Within DFT-PBEsol, ordered Sn0.5Ge0.5S2 in I-4, tetragonal (+0.8% uniaxial strain along [100]) is found to have a V/N of 26 Å^3/atom.

Within DFT (LDA), CsCl-type MgPd in Pm-3m, cubic is found to have a V/N of 15 Å^3/atom. As measured, it has a volume of 15.78 Å³/atom (diffraction).

Within WC, LiVF3 in R-3 is found to have a maximum local spin moment of 2.242 μB.

Au1 Zn1 in Pm-3m, cubic (on the lattice of CuZn) was studied in RPBE (remark: without LO-TO splitting), where its highest optical phonon frequency at Γ equals 212 cm^-1.

Au1 Ga1 Se1 Te1 in R3m, rhombohedral (+0.5% biaxial strain in the (0001) plane) was studied in DFT-PBEsol, where its lattice parameter a equals 4.316 Å, its unit-cell parameter c equals 20.31 Å, its theoretical density equals 7.193 g/cm³, its mean nearest-neighbour (NN) spacing equals 2.503 Å, its shortest center-to-vertex distance in the Te coordination polyhedron equals 2.731 Å and its strain component in the direction normal to (0001) equals -0.380 %.

Within GFN1-xTB (tight binding), Ge1 N4 Si2 in Pm, monoclinic (-1.6% biaxial strain in the (100) plane) is found to have a calculated energy gap of 4.0 eV.

Within DFT-PBEsol, Al2 Co6 Fe3 In1 in Immm, orthorhombic (-2.4% biaxial strain in the (001) plane) is found to have a lattice parameter a of 3.932 Å, a unit-cell edge length b of 5.609 Å, a unit-cell parameter c of 12.29 Å, a theoretical density of 8.451 g/cm³, a mean nearest-neighbour (NN) spacing of 2.396 Å and a shortest center-to-vertex distance in the In coordination polyhedron of 2.473 Å.

Within AM05, Ga5P4As in R3m is found to have an electron effective mass of 0.19 m_0.

Within RPBE, B2 LiAg is found to have an E_form of -0.2 eV per atom.

YScAlN3 in P3m1 was studied in DFT-PBEsol (remark: doubtful: the gap is so narrow that the bands may be inverted), where its hole conductivity effective mass (directional harmonic mean) equals 0.421 m_0.

Within PBE+D3(BJ), Re2 S5 Ta2 Te3 in Cm, monoclinic is found to have a theoretical density of 8.726 g/cm³, a mean nearest-neighbour (NN) spacing of 2.486 Å, a lattice parameter a of 26.39 Å, a unit-cell edge length b of 3.303 Å, a unit-cell parameter c of 5.692 Å and a lattice angle β of the conventional cell of 101.4 °.

Within MACE-MPA-0 (machine-learned potential), Ca2 Fe1 O6 Sn1 in P4/mmm, tetragonal is found to have a lowest zone-centre optic mode frequency (negative when imaginary) of -114.8 cm^-1.

Within DFT (LDA), Mg1 S2 Sn1 in P4mm, tetragonal is found to have a lowest zone-centre optic mode frequency (negative when imaginary) of 55.73 cm^-1.

Co1 Cu1 In2 in P-6m2, hexagonal (at 9 GPa) was studied in DFT-PBEsol, where its volume change equals -7.256 %.

Within PET-OMAD-S+D3(BJ) (machine-learned potential), Sb1 Sc1 Se2 Te1 in R3m, rhombohedral is found to have an elastic constant C44 of 46.72 GPa.

Within DFT-PBE, Cr3 Mo1 Ni1 Zr9 in P63/mmc, hexagonal is found to have a lattice parameter a of 8.732 Å and a unit-cell parameter c of 8.134 Å.

Within GFN1-xTB (tight binding), 19H-silicon carbide is found to have a calculated E_g^dir of 3.017 eV. In experiments on SiC (3C, F-43m), the smallest direct gap is 6.0 eV (298 K).

Within PBE+D3, barium sulphide in P63/mmc, hexagonal is found to have a lowest zone-centre optic mode frequency (negative when imaginary) of 49.77 cm^-1.

CoCr3O7 in R-3 was studied in PBE+U, where its V/N equals 11 Å^3/atom.

Al3 Ir1 in P-6m2, hexagonal was studied in DFT-PBE, where its Debye temperature from elastic wave velocities equals 286.4 K.

CrMoC2 in R-3m (-2% biaxial strain in the (0001) plane) was studied in DFT-PBE, where its density of states within about 0.2 eV of the Fermi energy equals 0.560 states/eV per atom, its Fermi velocity averaged over the Fermi surface equals 3.421 10⁵ m/s, its spin polarization P close to the Fermi level equals 36.15 %, its maximum local spin moment equals 1.802 μB, its E_strain equals 12.02 meV atom⁻¹ and its mean in-plane stress σ_∥ (positive = tensile) equals -10.05 GPa.

Within PBE+D3, S2 Se1 Zn3 in P3m1, trigonal (remark: without LO-TO splitting) is found to have a highest optical phonon frequency at Γ of 339 cm^-1.

spinel zinc indate in Fd-3m, cubic (-1% uniaxial strain along [111]) was studied in DFT (LDA), where its electron effective mass equals 0.16 m_0.

Within vdW-DF-cx, InGa3S4 in P3m1 (-1% biaxial strain in the (0001) plane) is found to have a calculated E_g^dir of 1.637 eV.